Task: estimate the DFT (PBEsol) result for the Si2CGe(11-20) surface (P63mc, #186) (8.6-Å-thick slab).
Answer: electron affinity 4.34 eV

Q: What does DFT-LDA give for the In3Ga2P2As3(11-20) surface (R3m, #160) (8.2-Å-thick slab)?
A: The electron affinity is 3.99 eV.

Q: What does PBE+D3 give for a 2D sheet of MgSn3O4 (remark: doubtful)?
A: The electron affinity is 2.49 eV.

Task: estimate the HSE06 hybrid DFT result for a sheet of CeZrO2S2 (R3m) (1 layer) (remark: doubtful).
Answer: electron affinity 5.88 eV

Q: What does DFT-LDA give for a 2D sheet of Sb4Se3Te3 (Pm, #6) (2-layer-thick film)?
A: The electron affinity is 4.48 eV.

Q: What does DFT (PBEsol) give for the Mg2SSe(110) surface (P4/mmm, #123) (5.3-Å-thick slab)?
A: The electron affinity is 2.95 eV.

Q: What does PBE+D3(BJ) give for a sheet of LaScTe3 (P3m1) (1 layer) (remark: doubtful)?
A: The electron affinity is 4.16 eV.

Task: estimate the DFT (PBEsol) result for the Cs3RbBr2I2(10-10) surface (R-3m, #166) (4.5-Å-thick slab).
Answer: electron affinity 2.45 eV

Q: What does DFT (PBEsol) give for the ZrSiC2(11-20) surface (R3m, #160) (8.3-Å-thick slab)?
A: The electron affinity is 2.72 eV.

Q: What does HSE06@PBE give for the GaAlSe3(010) surface (Cm, #8) (5.7-Å-thick slab)?
A: The electron affinity is 4.13 eV.

Task: estimate the HSE03 result for a 2D sheet of BiSbSe2Te (R3m, #160) (2-layer-thick film) (remark: doubtful: the run may have ended in a false, metastable or unconverged electronic or spin state).
Answer: electron affinity 4.77 eV

Q: What does DFT-LDA give for the m-ZrO2(010) surface (10.4-Å-thick slab)?
A: The electron affinity is 1.77 eV.
Measurements on ZrO2 (phase not stated) find an electron affinity of 2.5 eV.

Q: What does DFT (PBE) give for a slab cut parallel to the (0001) plane of Si3N4 (thickness t ≈ 7 Å)?
A: The electron affinity is 3.81 eV.

Q: What does HSE06 hybrid DFT give for the (11-20) surface of TiSi3C4 (P3m1) (7.8 Å film)?
A: The electron affinity is 3.73 eV.

Q: What does r2SCAN meta-GGA give for the (11-20) surface of CdZnSSe (P3m1) (8.2 Å film)?
A: The electron affinity is 3.91 eV.

Q: What does r2SCAN+rVV10 give for a sheet of 2H-WS2 (P63/mmc) (1 layer)?
A: The electron affinity is 3.95 eV.
In the lab, WS2 (R3m) shows an electron affinity of 3.62 eV (film, 1 layer, inverse photoemission with UPS).

Q: What does DFT (PBEsol) give for the InAlB2Sb4(010) surface (Cm, #8) (4.0-Å-thick slab)?
A: The electron affinity is 4.16 eV.

Task: estimate the DFT (PBEsol) result for a 2D sheet of In4Ga2Se5S (remark: doubtful).
Answer: electron affinity 4.28 eV

Q: What does revPBE+D3(BJ) give for the (110) surface of SnSiO4 (I41/amd) (4.6 Å film)?
A: The electron affinity is 6.21 eV.

Task: estimate the DFT (PBEsol) result for the Pb2ZrTiO6(010) surface (Amm2, #38) (8.0-Å-thick slab).
Answer: electron affinity 2.76 eV

Q: What does DFT (PBEsol) give for a 2D sheet of InSb3Se3TeS2 (remark: doubtful)?
A: The electron affinity is 4.69 eV.

Task: estimate the HSE06@PBE result for the AlSb(110) surface (F-43m, #216) (13.2-Å-thick slab).
Answer: electron affinity 3.88 eV
When the (110) surface of AlSb (F-43m) is measured, the electron affinity is 3.65 eV (single crystal, (110) face, photoelectric threshold minus gap).

Task: estimate the DFT (PBEsol) result for the Ga2PAs(100) surface (Pmn21, #31) (3.9-Å-thick slab).
Answer: electron affinity 3.77 eV

Task: estimate the HSE06@PBE result for the zinc-blende MgSe(110) surface (8.4-Å-thick slab).
Answer: electron affinity 3.13 eV

Task: estimate the DFT (PBEsol) result for the (11-20) surface of In4AlP3As2 (R3m) (4.2 Å film).
Answer: electron affinity 3.67 eV

Task: estimate the SCAN result for the ScGaN2(10-10) surface (R-3m, #166) (5.4-Å-thick slab) (remark: doubtful: the cells may differ in a second way, such as a distortion that only some of them made, so their differences needn't come from the stated change).
Answer: electron affinity 2.66 eV

Q: What does r2SCAN meta-GGA give for the InGa5P6(010) surface (Cm, #8) (17.5-Å-thick slab)?
A: The electron affinity is 4.28 eV.

Q: What does HSE06@PBE give for a sheet of InGaSSe (R3m) (3 layers) (remark: doubtful)?
A: The electron affinity is 5.00 eV.

Task: estimate the PBE0@PBE result for a 2D sheet of Ge6Te5S.
Answer: electron affinity 2.88 eV

Q: What does DFT (PBE) give for the Cd2ZnTe3(100) surface (I-4m2, #119) (4.6-Å-thick slab)?
A: The electron affinity is 3.42 eV.

Q: What does TPSS give for a 2D sheet of In2SeS (P3m1, #156) (2-layer-thick film)?
A: The electron affinity is 4.46 eV.

Q: What does PBE+D3(BJ) give for a 2D sheet of CaH2O2 (P-3m1, #164) (1L)?
A: The electron affinity is 1.25 eV.